Simulation summary

r²SCAN gives W substituting for Ge in β-MoGe2 [I4/mmm] (1 in 18) a cell parameter a of 3.325 Å, a lattice constant c of 8.273 Å, an avg. dopant–NN distance (10 neighbors) of 2.712 Å and a per-atom volume change ΔV/V_0 of 1.343 %. HSE gives the (010) facet of RbNa5As2 [#71] (8.9 Å slab) an electron affinity of 2.18 eV. r²SCAN gives La3TlC [Pm-3m] a cell parameter a of 5.245 Å. DFT-LDA gives AlSiCN [#156] a calculated largest gap near E_F of 3.260 eV and a calculated energy separation between the highest filled and lowest empty states of 3.260 eV. GGA-PBEsol predicts that NiAg7 [Fm-3m] (remark: doubtful) has a density of states N(E) averaged over approximately E_F ± 0.4 eV of 0.369 states/eV per atom. SG4 gives Zn substituting for Pt in CaPtIn5 [P4/mmm] (1 in 4) (remark: doubtful: it includes the strain energy of another functional's geometry) a substitution energy E_sub of 1.85 eV. HISS gives OsSi2 [#64] a calculated bandgap of 1.74 eV. Experimentally, it has a band gap of 1.4 eV (β-FeSi2 type, orthorhombic, 300 K, indirect). r²SCAN gives the (110) facet of Hf3MnN [#63] (6.2 Å slab) (remark: doubtful) an electron work function of 3.41 eV. r²SCAN gives a (100)-oriented film of ScZr2Co (ca. 9 Å thick, in the ordered crystal's own setting) a density of states N(E) averaged over approximately E_F ± 0.2 eV of 1.281 states/eV per atom. GGA-PBEsol predicts that the (110) facet of K2NaCrH6 [#225] (8.5 Å slab) has a highest spin magnetic moment among all atomic sites of 2.872 μB. optB88-vdW predicts that an arsenic atom occupying a silicon lattice site (As_Si) (site 1 of 2) in CaLaAgSi3 [#69] (on 1 of 12 sublattice sites) has a density of states N(E) averaged over approximately E_F ± 0.4 eV of 0.363 states/eV per atom. WC predicts that the (110) facet of Hf2NbGa [#123] (12.1 Å slab) has a density of states N(E) averaged over approximately E_F ± 0.2 eV of 1.170 states/eV per atom. r²SCAN gives HfGeO4 [I41/amd] a formation energy per atom of -2.81 eV per atom. r²SCAN+D3(BJ) predicts that a neutral K vacancy in K2AgCuF6 [I4/mmm] (30-atom cell, from the pure elements) has an E_form of 5.15 eV. HSEsol gives FeRhCu2 [#119] a density of states N(E) averaged over approximately E_F ± 0.2 eV of 0.310 states/eV per atom, a degree of spin polarisation around E_F of -32.41 % and a highest spin magnetic moment among all atomic sites of 3.601 μB. HSE predicts that the (100) facet of RuAl2 [#70] (10.6 Å slab) has a calculated bandgap of 0.00 eV. In experiments on bulk RuAl2 (Fddd), the band gap is 0.3 eV (polycrystal, 95% dense, Arrhenius fit of resistivity above 500 K). r²SCAN+rVV10+SOC gives a carbon atom occupying a phosphorus lattice site (C_P) in CaIrNiP2 [#119] (on 1 of 10 sublattice sites) (remark: doubtful: it includes the strain energy of another functional's geometry) a substitution energy E_sub of 2.25 eV. PET-MAD-S 1.6 (machine-learned potential) predicts that the (010) facet of LaPdGa2Si [#44] (12.6 Å slab) has a surface energy σ of 1.09 J/m². r²SCAN gives a gallium atom occupying a silicon lattice site (Ga_Si) (next to 7 Co and 1 Pt) in Co3Pt2NiSi3 [#156] (on 1 of 12 sublattice sites) a density of states N(E) averaged over approximately E_F ± 0.4 eV of 0.648 states/eV per atom. r²SCAN gives Cu substituting for Fe in Fe2O3 [R-3c] (1 in 16) (remark: doubtful) a cell parameter a of 5.081 Å, a lattice constant c of 13.75 Å, an avg. dopant–NN distance (6 neighbors) of 2.011 Å and a per-atom volume change ΔV/V_0 of 18.53 %. DFT-LDA gives the (110) facet of RbK2H2F [#139] (11.2 Å slab) a calculated minimum direct band gap of 3.081 eV. GGA-PBEsol predicts that a neutral rhodium monovacancy (V_Rh) in LaNiRhSn2 [#129] (supercell size: 30 atoms, reference: pure elements) has an E_form of 1.33 eV. r²SCAN predicts that N substituting for O in a sheet of CdSn2O2Br2 (16.7% N) has a thickness t measured between outermost atomic centres of 4.059 Å, an avg. dopant–NN distance (4 neighbors) of 2.193 Å and a per-atom area change ΔA/A_0 of 0.037 %. GGA-PBEsol predicts that CaAuInGa [Cmc21] has a cell volume per atom of 21.2 Å^3/atom.